When a (11-20)-oriented trigonal InGaAlP<sub>3</sub> surface in P3m1 (8.0 Å film) is calculated with r²SCAN (remark: doubtful: it includes the strain energy of another functional's geometry), the surface energy is 0.81 J/m². We ran GGA-PBEsol on the (11-20) surface of GeSiCSn in P3m1 (3.7 Å film) and found that its ionization potential is 4.84 eV. When trigonal PbSbAsO<sub>6</sub> in P312 is calculated with TPSS, the hole mass (harmonic mean over directions) is 0.662 m_e. We ran GGA-PBEsol on orthorhombic LiCuGa<sub>2</sub>S<sub>4</sub> in Fmm2 and found that its volume is 19.1 Å³ per atom. We ran PET-OMat-S+D3(BJ) (machine-learned potential) on monoclinic InAlS<sub>3</sub> in Cm (remark: without LO-TO splitting) and found that its highest zone-center phonon frequency is 408 cm⁻¹. We ran GGA-PBEsol on a (010)-oriented monoclinic ordered GaP<sub>0.8</sub>As<sub>0.2</sub> surface in Cm (5.8 Å film) and found that its surface energy is 0.89 J/m². When a (001)-oriented orthorhombic YSc<sub>2</sub>N<sub>3</sub> surface in Immm (9.8 Å film) is calculated with GGA-PBE, the electron affinity is 3.46 eV. When a (11-20)-oriented rhombohedral ordered Sn<sub>0.5</sub>Ge<sub>0.25</sub>Si<sub>0.25</sub> surface in R3m (8.5 Å film, hydrogen-capped) is calculated with GGA-PBEsol, the electron affinity is 3.80 eV. When CuCl2 (C2/m) is measured, a = 6.799, b = 3.294, c = 6.772 Å (monoclinic layered, 2.55 K, neutron powder diffraction, on the paper's own axes). When tolbachite (copper(II) chloride) in C2/m is calculated with PBE+D3(BJ), the lattice constant a is 6.835 Å, the lattice constant b is 3.316 Å, the lattice constant c is 6.537 Å and the β of the conventional cell is 119.3 °. We ran r²SCAN on Cd substituting for Al (site 1 of 3) in GaAl3N4 in Pm (1 in 12) and found that its net spin moment of the cell is 1 μB and its largest spin moment on one atom is 0.402 μB. We ran MACE-MPA-0+D3(BJ) (machine-learned potential) on the (110) surface of Na2LiGaAs2 in Cmce (4.6 Å film) and found that its surface energy is 0.77 J/m². When cubic PdIn in Pm-3m is calculated with GGA-PBEsol, the volume is 17.1 Å³ per atom.